Simulation summary

According to PBE, a 2D sheet of GeBi₂Te₄ (uniaxial ΔL/L_0 = -1.6% along the in-plane direction orthogonal to a shortest lattice vector) has a calculated band gap of 1.0 eV.
At the RPBE level, MoW₂Si₆ (space group C222, No. 21) ((001) plane strained biaxially by -1%) shows a calculated band gap of 0.0 eV.
At the GLLB-SC level, Zn₅MgO₆ (space group P4̄m2, No. 115) (+1.5% uniaxial deformation along [100]) shows a calculated E_g (direct) of 2.611 eV.
At the LDA level, Pb₃SSeTe (space group P3m1, No. 156) (remark: doubtful: the gap is so narrow that the bands may be inverted) shows a conduction-band effective mass of 0.10 m_0.
At the SevenNet-0+D3(BJ) (machine-learned potential) level, Ga3AlO6 (space group Cm) (at 4 GPa) shows a mean atomic volume of 10 Å³ per atom.
At the PBE level, a 2D sheet of ZnAl₂O₄ (zinc aluminate) shows a lowest ω_opt(Γ) (< 0 if imaginary) of 73.90 cm-1.
According to HSE06@PBE, Al4SbAs3 (space group P-43m) (+1.5% biaxial strain in the (001) plane, other dimensions held) has a calculated band gap of 1.3 eV.
According to PBEsol, Nb₂S₅ (space group Pmmn, No. 59) (remark: doubtful) has a conduction-band effective mass of 0.58 m_0.
At the PBEsol level, FeTh₂S₅ (space group C2/c, No. 15) (spins antiparallel between neighbouring (001) planes) shows a mean atomic volume of 20 Å³ per atom.
According to PBE, ordered Pd₂Ge₀.₅Si₀.₅ (space group C2/m, No. 12) ((001) plane strained biaxially by -3.6%) has a DOS within ~0.2 eV of E_F of 0.375 states/eV per atom.
According to PBE, ZrSiO₄ (zirconium(IV) silicate) (space group Cmmm, No. 65) has a calculated E_g (direct) of 1.464 eV.
According to Tersoff (force field), GeSi3 (space group P3m1) has a mean atomic volume of 21 Å³ per atom.
According to PET-MAD-S 1.6 (machine-learned potential), YPdCd (space group F-43m) has a speed of sound (longitudinal, polycrystalline) of 3.388 km s⁻¹, a polycrystalline shear wave velocity of 1.221 km s⁻¹ and an elastic Debye temperature θ_D of 142.4 K.
According to PBEsol, Au₈S (space group Immm, No. 71) (relaxed from the Imm2 structure) has a DOS within ~0.2 eV of E_F of 0.333 states/eV per atom and an E − E(Immm) of 0.000 meV/atom.
Experiment gives unstrained Sr2TiO4 (Ruddlesden-Popper n=1 layered perovskite, tetragonal, I4/mmm) a band gap of 3.33 eV (powder, UV-Vis diffuse reflectance). At the HSE06 level, Ruddlesden-Popper Sr2TiO4 (space group I4/mmm) (+2% biaxial strain in the (110) plane) shows a calculated band gap of 3.4 eV.
According to LDA, VWHf₂O₈ (space group Cmmm, No. 65) ((100) plane strained biaxially by +1%) has a DOS within ~0.4 eV of E_F of 0.518 states/eV per atom, a spin polarization near E_F of 47.60 % and a maximum site-projected spin moment of 2.258 μB.
At the PBEsol level, Sn₂SiGe₃ (space group P3m1, No. 156) ((0001) plane strained biaxially by -1%) shows a DOS within ~0.2 eV of E_F of 0.059 states/eV per atom, a strain energy of 2.435 meV/atom and an average of the two in-plane principal stresses (tension taken as positive) of -1.400 GPa.
According to PBEsol, Rh₃Hf (space group Pm3̄m, No. 221) (remark: without LO-TO splitting) has a top zone-centre optical mode of 210 cm-1.
As measured, CdS (F-43m) has a volume of 24.81 Å³/atom (diffraction). At the PBE+D3(BJ) level, hawleyite (cadmium monosulfide) shows a mean atomic volume of 25 Å³ per atom.
According to PBE+D3(BJ), CdCl2 (space group Fm-3m) (remark: without LO-TO splitting) has a top zone-centre optical mode of 199 cm-1.
At the SevenNet-l3i5+D3(BJ) (machine-learned potential) level, ScTlZnO₄ (space group R3m, No. 160) shows an E_form of -1.9 eV per atom.
When LiNbO3 (phase not stated) is measured, the band gap is 4.19 eV (6 K, indirect, optical absorption). At the HSE06 level, LiNbO₃ (lithium metaniobate) (space group P2₁/c, No. 14) shows a calculated band gap of 4.9 eV.
As measured, Fe2Ti (P63/mmc) has an ordered moment of 1.4 μB (for Fe, the largest, on the 6h site, at 4 K). At the PBEsol level, hexagonal Laves phase Fe₂Ti shows a DOS within ~0.4 eV of E_F of 1.258 states/eV per atom, a spin polarization near E_F of -9.09 % and a maximum site-projected spin moment of 0.726 μB.
At the PBEsol level, NiRh2Al5 (space group Pmm2) shows a volumetric mass density of 5.989 g/cm3, a mean distance to the closest neighbouring atom of 2.498 angstrom, a cell length a of 2.913 angstrom, a cell length b of 3.590 angstrom, a unit cell dimension c of 10.59 angstrom and a Rh-site bond length averaged over the 12 nearest neighbours of 2.697 angstrom.
According to r2SCAN, VTaCN (space group Pmm2, No. 25) (+1.5% strain along the [100] axis, no transverse cell relaxation) has a DOS within ~0.2 eV of E_F of 0.651 states/eV per atom, a strain energy of 5.591 meV/atom and an axial stress under uniaxial loading (tensile positive) of 11.83 GPa.
At the MACE-MPA-0 (machine-learned potential) level, Zr₂YNaO₆ (space group Fm3̄m, No. 225) shows a lowest ω_opt(Γ) (< 0 if imaginary) of -306.3 cm-1.
According to PET-OMAD-S (machine-learned potential), InAlTe3 (space group P63/mmc) has a second-order elastic constant C11 of 56.92 GPa, a second-order elastic constant C12 of 57.41 GPa, a second-order elastic constant C13 of 30.19 GPa, a second-order elastic constant C33 of 89.00 GPa and a second-order elastic constant C44 of 15.69 GPa.
When unstrained CoAl (CsCl type, Pm-3m) is measured, the bulk modulus is 162 GPa. At the PBE level, CoAl (cobalt monoaluminide) (space group Pm3̄m, No. 221) (with the lattice vectors of RhAl) shows an incompressibility of 84 GPa.
According to PBEsol, Mg2CdZnO4 (space group P3m1) has an orientationally averaged effective hole mass (harmonic average) of 1.036 m_0, a modulus of rigidity (Hill average) of 34.83 GPa, an E_VRH of 95.24 GPa, a second-order elastic constant C11 of 166.0 GPa and a second-order elastic constant C12 of 94.13 GPa.
According to SevenNet-0 (machine-learned potential), Sn₃Zr₃N₈ (space group R3̄m, No. 166) has a mean atomic volume of 14 Å³ per atom.
According to PBE, WZrAg₂S₆ (space group R3, No. 146) has a conduction-band effective mass of 0.51 m_0.
According to RPBE, spinel CdIn2O4 (space group Fd-3m) has a calculated E_g (direct) of 0.910 eV.